Computed values

## Mn2Na6O7 (No. 7)
PBE+U results
lattice constant a: 5.905 Å
lattice constant b: 8.606 Å
lattice constant c: 10.05 Å
β of the conventional cell: 121.3 °

## SnGe5O3Se3, sheet
DFT-PBEsol results
remark: doubtful
ionization energy: 5.1 eV

## C (carbon), two-dimensional crystal, under an in-plane biaxial strain of +0.8%
AM05 results
lowest optical phonon at the zone centre (negative if imaginary): 817.8 cm⁻¹

## MoReS4, two-dimensional crystal
PBE+SOC results
work function: 4.5 eV

## GeHfO8Zr2 (No. 166)
DFT-PBEsol results
volume: 10 Å³/atom

## AuPb2Ga2 (Aea2), on the lattice of AuPb2Sn2
DFT-PBEsol results
density of states within about 0.2 eV of the Fermi level: 0.505 states/eV per atom

## Au2NiSn (C2/m), at 0.5 GPa
PW91 results
theoretical band gap: 0.0 eV

## In2GaAlSb4 (P3m1), -1.2% biaxial strain in the (11-20) plane
SevenNet-0 (machine-learned potential) results
volume: 33 Å³/atom

## ordered InP0.25As0.75 (No. 160)
LAK results
hole mass (harmonic mean over directions): 0.131 m_e

## TiS2, sheet, on the lattice of TiSe2
DFT (r2SCAN) results
theoretical smallest direct gap: 0.786 eV

## hexagonal boron nitride
DFT (LDA) results
bulk modulus: 158 GPa
experimental value: bulk modulus 36.7 GPa (h-BN)

## BiTe (Fm-3m)
DFT (LDA) results
density of states within about 0.2 eV of the Fermi level: 0.782 states/eV per atom

## Mo2Ta (No. 69), -0.75% (001) biaxial strain
DFT-PBE results
longest distance from Mo to its first shell of neighbours: 3.237 Å
strain normal to the (001) plane: 0.724 %

## BiGaNb (No. 9)
DFT-PBE results
lattice constant a: 5.648 Å
lattice constant b: 9.867 Å
lattice constant c: 9.854 Å
density: 9.314 g/cm³
mean distance to the nearest neighbour: 2.817 Å
β of the conventional cell: 105.2 °

## ordered WS0.5Se1.5 (No. 31)
rev-vdW-DF2 results
energy of formation: -0.7 eV/atom

## ordered PbS0.5Se0.5 (No. 129)
DFT (r2SCAN) results
hole mass (harmonic mean over directions): 0.148 m_e

## Nb2S7Sr3 (No. 12), at a pressure of 1 GPa
DFT-PBE results
density of states within about 0.4 eV of the Fermi level: 0.267 states/eV per atom

## Al3CuNi (No. 107)
DFT-PBEsol results
energy of formation: -0.3 eV/atom

## alpha-Ti (P63/mmc), +5.4% shear strain between [0001] and [1-100]
PET-MAD-S 1.6 (machine-learned potential) results
remark: without LO-TO splitting
top optical phonon: 192 cm-1

## Ba2HgO4Zn (No. 3)
DFT-PBE results
shortest distance from Ba to its first shell of neighbours: 2.611 Å
longest distance from Ba to its first shell of neighbours: 2.769 Å

## AlCHfTa (No. 164)
PET-OMat-S (machine-learned potential) results
bulk modulus: 155 GPa

## Al3N4Y (No. 215), at a pressure of 4 GPa
PET-MAD-S 1.6 (machine-learned potential) results
volume: 12 Å³/atom

## rock-salt CsCl (Fm-3m), at 2 GPa
LAK results
theoretical smallest direct gap: 5.512 eV
experimental value: CsCl (Pm-3m) at ambient pressure: band gap 8.3 eV

## CdCsSe3Y (No. 63), -1% (010) biaxial strain
DFT-PBE results
longest distance from Cd to its first shell of neighbours: 2.697 Å
strain normal to the (010) plane: 0.609 %

## BiNa2O6Sb (No. 146), -0.5% (0001) biaxial strain
DFT (r2SCAN) results
volume: 14 Å³/atom

## AsGe2V (No. 160)
r2SCAN+rVV10 results
density of states within about 0.2 eV of the Fermi level: 0.575 states/eV per atom
mean Fermi velocity: 2.975 10⁵ m/s

## vacancy-ordered double perovskite Rb2SnBr6 (Fm-3m), +0.5% biaxial strain in the (110) plane
GLLB-SC results
remark: doubtful
hole mass (harmonic mean over directions): 1.538 m_e

## GeO3Zr (No. 99)
DFT-PBE results
volume: 14 Å³/atom

## AlInO3 (No. 194)
DFT-PBEsol results
mean electron mass: 0.27 m_e

## wurtzite Si0.5Ge0.5 (No. 186), uniaxially strained by -2.25% along [1-100], zero transverse strain
DFT-PBEsol results
remark: without LO-TO splitting
top optical phonon: 416 cm-1
experimental value: Si0.5Ge0.5 (diamond-type random alloy, Fd-3m): highest zone-centre phonon 490 cm⁻¹ (film, 300 K, Raman scattering)

## BC3Nb6 (No. 38)
DFT (LDA) results
density of states within about 0.2 eV of the Fermi level: 0.434 states/eV per atom

## TiSiO4 (I41md)
r2SCAN0 results
theoretical band gap: 4.5 eV